DFT results

fluorite-type LaH2 (Fm-3m), -1.5% biaxial strain in the (001) plane, other dimensions held by PBEsol => electron-phonon resistivity at 300 K 15.5 μΩ-cm [observed: unstrained LaH2 (Fm-3m): resistivity = 30 μΩ cm (295 K)]
B2 IrAl (Pm-3m, #221) by r2SCAN => electron-phonon resistivity at 300 K 3.3 μΩ-cm
3R-CaSi2 (R-3m) by PBEsol => electron-phonon resistivity at 300 K 34.9 μΩ-cm [observed: resistivity = 33.2 μΩ cm (3-layer polytype, polycrystal, 273 K)]
NbTaMo (I4mm, #107), cell parameters taken from NbWMo by r2SCAN => electron-phonon resistivity at 300 K 9.4 μΩ-cm
osmium (P6<sub>3</sub>/mmc, #194), (0001)-plane biaxial strain: -0.8% by PBEsol => electron-phonon resistivity at 300 K 6.5 μΩ-cm [observed: unstrained Os (P63/mmc): resistivity = 9.09 μΩ cm (273 K)]
ScAu2 (I4/mmm) by PBEsol => electron-phonon resistivity at 300 K 9.6 μΩ-cm
B2 MgAg (Pm-3m, #221), +4.5% (001) biaxial strain, out-of-plane dimension fixed by PBEsol => electron-phonon resistivity at 300 K 5.3 μΩ-cm [observed: unstrained MgAg (Pm-3m): resistivity = 4.873 μΩ cm]
D022 niobium trialuminide (I4/mmm, #139) by PBEsol (remark: doubtful) => electron-phonon resistivity at 300 K 21.2 μΩ-cm
hcp magnesium by r2SCAN => electron-phonon resistivity at 300 K 4.1 μΩ-cm [observed: resistivity = 4.35 μΩ cm (hcp, 293 K)]
Mo (Im-3m) by PBEsol (remark: doubtful) => electron-phonon resistivity at 300 K 5.3 μΩ-cm [observed: resistivity = 5.2 μΩ cm (bulk)]
CaPt<sub>5</sub> (P6/mmm, #191) by PBEsol (remark: doubtful) => electron-phonon resistivity at 300 K 16.2 μΩ-cm
H-phase Ti<sub>2</sub>AlC, cell parameters taken from Ti<sub>2</sub>GaC by PBEsol => electron-phonon resistivity at 300 K 10.5 μΩ-cm [observed: unstrained Ti2AlC (P63/mmc): resistivity = 36 μΩ cm (295 K)]
rocksalt titanium carbide, -1.5% [111] uniaxial strain by PBEsol => electron-phonon resistivity at 300 K 11.6 μΩ-cm [observed: unstrained TiC (Fm-3m): resistivity = 52 μΩ cm]
AlCu (P-6m2, #187) by PBEsol => electron-phonon resistivity at 300 K 7.6 μΩ-cm [observed: AlCu (body-centered orthorhombic): resistivity = 11.4 μΩ cm]
fcc iridium, (001)-plane biaxial strain: +3% by r2SCAN => electron-phonon resistivity at 300 K 6.3 μΩ-cm [observed: unstrained Ir (fcc, Fm-3m): resistivity = 4.7 μΩ cm (298 K)]
NiCuSn<sub>2</sub> (P-3m1, #164), cell parameters taken from AuCuSn<sub>2</sub> by PBEsol => electron-phonon resistivity at 300 K 12.9 μΩ-cm